According to PBE+D3, BiSbSeTe2 (Cm) (+1.5% (001) biaxial strain) has a calculated direct gap Eg,dir of 0.167 eV.

According to HSE06@PBE, chalcopyrite ZnSiAs2 (I-42d) (-3% biaxial strain in the (100) plane) has a calculated direct gap Eg,dir of 1.459 eV. Experiment gives unstrained ZnSiAs2 (I-42d) a smallest direct gap of 2.12 eV (300 K, reflectance spectra).

According to GW (G₀W₀@PBE), SrNb2O6 (P4/mmm) has a calculated direct gap Eg,dir of 3.303 eV. In the lab, SrNb2O6 (P21/c) shows a band gap of 4.18 eV (powder, UV-vis diffuse reflectance absorption edge).

According to HSE06+D3(BJ), Al2PSb (R3m) has a calculated direct gap Eg,dir of 1.017 eV.

At the PW91 level, Tl2InI3 (Cmmm) (at 1.5 GPa) shows a calculated direct gap Eg,dir of 1.205 eV.

At the PBEsol level, Sn4S5Se3 (Cm) (+0.8% uniaxial strain along [100]) shows a calculated direct gap Eg,dir of 0.436 eV. In experiments on unstrained SnS1.25Se0.75 (alloy, P-3m1), the optical gap is 1.71 eV (300 K, piezoreflectance).

At the HSEsol level, ordered Hf0.25Ti0.75O2 (Pm) (+2% (001) biaxial strain) shows a calculated direct gap Eg,dir of 4.503 eV.

According to PBE0, Li8TiO6 (R-3) has a calculated direct gap Eg,dir of 5.888 eV.

According to PBE, Ba4Ti3O10 (Cmce) has a calculated direct gap Eg,dir of 2.086 eV.

At the HSE06 level, ordered Cd0.5Zn0.5O (P3m1) (+0.75% (0001) biaxial strain) shows a calculated direct gap Eg,dir of 1.466 eV.

According to HSE06@PBE, a 2D form of SbAsN2 (biaxial strain ε∥ = +0.75%) has a calculated direct gap Eg,dir of 2.695 eV.

According to GFN1-xTB (tight binding), CuI (R3m) has a calculated direct gap Eg,dir of 2.688 eV. Experimentally, CuI (zincblende, F-43m) has a band gap of 3.1 eV.

At the GW (G₀W₀@PBE) level, MgSnO3 (P4mm) shows a calculated direct gap Eg,dir of 2.573 eV.

At the HSE06 level, In5Cl9 (R-3c) shows a calculated direct gap Eg,dir of 3.640 eV.

At the mBJ level, Rb2PbSnF6 (P4/mmm) shows a calculated direct gap Eg,dir of 3.106 eV.

According to GW (G₀W₀@PBE), HfPtSi (F-43m) has a calculated direct gap Eg,dir of 2.490 eV.

According to GW (G₀W₀@PBE), zinc-blende AlAs has a calculated direct gap Eg,dir of 2.723 eV. Experiment gives AlAs (F-43m) a smallest direct gap of 3.03 eV (zincblende, 300 K, excitonic gap, high impurity content, photoluminescence).

At the PBE level, a sheet of SnBiSbTe4 shows a calculated direct gap Eg,dir of 0.892 eV.

According to HSEsol, Ge2As2Te5 (P-3m1) (+2.4% biaxial strain parallel to (0001), zero out-of-plane strain) has a calculated direct gap Eg,dir of 0.679 eV.

At the LDA level, ordered WSe1.25S0.75 (Cm) shows a calculated direct gap Eg,dir of 1.251 eV.

At the GFN1-xTB (tight binding) level, Si3C5 (P-43m) (-0.75% (001) biaxial strain) shows a calculated direct gap Eg,dir of 1.923 eV.

According to PBEsol, Cs2FCl (R-3m) (-1.2% (0001) biaxial strain) has a calculated direct gap Eg,dir of 5.053 eV.

At the GW (G₀W₀@PBE) level, ScCu2InO4 (P2/m) shows a calculated direct gap Eg,dir of 2.406 eV.

At the GLLB-SC level, ordered Si0.5Ge0.5 (R-3m) (-0.5% (0001) biaxial strain) shows a calculated direct gap Eg,dir of 1.366 eV.

According to PBE+D3(BJ), MgGeN2 (P3m1) (+0.5% biaxial strain in the (0001) plane) (remark: doubtful: the gap is so narrow that the bands may be crossed or inverted) has a calculated direct gap Eg,dir of 0.107 eV. In the lab, MgGeN2 (Pna21) shows a band gap of 4.28 eV (film, optical transmittance).

According to SCAN, HfZr3O8 (P-4m2) (-2.4% uniaxial strain along [001]) has a calculated direct gap Eg,dir of 4.516 eV.

According to mBJ, GaAl5N6 (P3m1) has a calculated direct gap Eg,dir of 4.499 eV.

At the HSE06@PBE level, LiGaAsCl (I2_12_12_1) (+2% (010) biaxial strain) shows a calculated direct gap Eg,dir of 1.914 eV.

At the mBJ level, cubic CsPbF3 (Pm-3m) (+1% [111] uniaxial strain, lateral dimensions fixed) shows a calculated direct gap Eg,dir of 3.618 eV.

At the PBEsol level, ordered Mg0.5Cd0.25Zn0.25O (Cm) shows a calculated direct gap Eg,dir of 1.078 eV.

At the PBEsol level, ordered Ge0.5Sn0.25Si0.25O2 (Pm) (-1% (001) biaxial strain) shows a calculated direct gap Eg,dir of 1.868 eV.

At the rev-vdW-DF2 level, SiCO4 (Cmmm) shows a calculated direct gap Eg,dir of 2.102 eV.